Crystal, Space group, System, experiment, Functional, Remark, Result
TiCoSi, "P-62m, No. 189", "(0001) biaxial strain, ε = -1.5%", -, DFT-PBEsol, -, volume 12.4 Å³ per atom
ScCu2InO4, "P-3m1, No. 164", "(0001) biaxial strain, ε = +2%", -, DFT-PBEsol, -, min. optical phonon freq. at Γ (imag. as negative) 42.41 cm^-1
CrSb2F12, "P-1, No. 2", -, -, rev-vdW-DF2, -, total magnetic moment per atom 0.27 μB per atom
rhombohedral Sb, R-3m, -, volume = 30.20 Å³/atom (diffraction), DFT (LDA), -, volume 29.0 Å³ per atom
ordered GeS0.5Te0.5, "Cm, No. 8", -, -, DFT-PBEsol, -, volume 22.7 Å³ per atom
Zn4P2S, "P4/mmm, No. 123", -, -, PBE+D3, -, volume 17.7 Å³ per atom
MnFeGe2, P21, "+1.6% uniaxial strain along [100], other dimensions held", -, DFT-r2SCAN, -, D(E) averaged from about 0.2 eV below to about 0.2 eV above EF 0.512 states/eV per atom; spin polarization near the Fermi level -3.18 %; largest atomic spin magnetic moment 2.781 Bohr magnetons
Mo2VReS8, "P-6m2, No. 187", -, -, DFT (LDA), doubtful: it includes the strain energy of another functional's geometry, formation energy from the elements -1.02 eV atom⁻¹
TiRuIrAl, P4mm, "+3.6% biaxial strain in the (110) plane, other dimensions held", -, DFT-r2SCAN, -, total energy per atom referenced to zero strain 55.42 meV per atom; mean in-plane stress σ∥ (positive = tensile) 16.77 GPa
RuS2, "P63/mmc, No. 194", -, -, DFT-PBE, -, D(E) averaged from about 0.2 eV below to about 0.2 eV above EF 0.934 states/eV per atom
SrGa2P2, P63/mmc, on the lattice of CaGa2P2, -, PET-OMAD-S (machine-learned potential), -, B0 80 GPa
LiMnO2, Fddd, -1.5% biaxial strain in the (001) plane, -, DFT-PBEsol, -, total magnetic moment per atom 0.00 μB per atom
SnCSi2O8, "C2, No. 5", -, -, MACE-MPA-0 (machine-learned potential), -, volume 12.6 Å³ per atom
ordered Ge0.125Si0.875, "Pmm2, No. 25", P = 2 GPa, -, rSCAN, -, volume 20.0 Å³ per atom
InGa3AlP5, "R3m, No. 160", -, -, DFT (LDA), -, computed minimum vertical band gap 1.046 eV
Zn2PH, "P-6m2, No. 187", P = 6 GPa, -, DFT (LDA), -, computed band gap Eg 0.00 eV
ScSn3Si4, "Pm-3m, No. 221", -, -, DFT-PBE, -, D(E) averaged from about 0.2 eV below to about 0.2 eV above EF 0.613 states/eV per atom
Mn2FePd9, "P4/mmm, No. 123", -, -, SevenNet-0 (machine-learned potential), without LO-TO splitting, ω_max(Γ) 169 cm^-1
ZnSn2CuO4, "P4mm, No. 99", -, -, SevenNet-l3i5 (machine-learned potential), -, min. optical phonon freq. at Γ (imag. as negative) 37.96 cm^-1
TaTi3Si2Ge2, "Pmmm, No. 47", -, -, DFT-r2SCAN, -, D(E) averaged from about 0.2 eV below to about 0.2 eV above EF 0.543 states/eV per atom
TiNbVN3, "Imm2, No. 44", -, -, MACE-MPA-0 (machine-learned potential), -, formation energy from the elements -1.25 eV atom⁻¹
Cu2CN2, I4/mmm, -2.25% biaxial strain in the (100) plane, -, MACE-MPA-0 (machine-learned potential), -, min. optical phonon freq. at Γ (imag. as negative) -145.2 cm^-1
K4CuCrS4, I222, -1% biaxial strain in the (001) plane, -, DFT-PBEsol, -, maximum distance from S to its first-shell neighbors 2.338 Å; strain perpendicular to the (001) plane 0.960 %
Co2ZrSi2, "I4/mmm, No. 139", -, -, DFT-PBEsol, -, D(E) averaged from about 0.2 eV below to about 0.2 eV above EF 0.516 states/eV per atom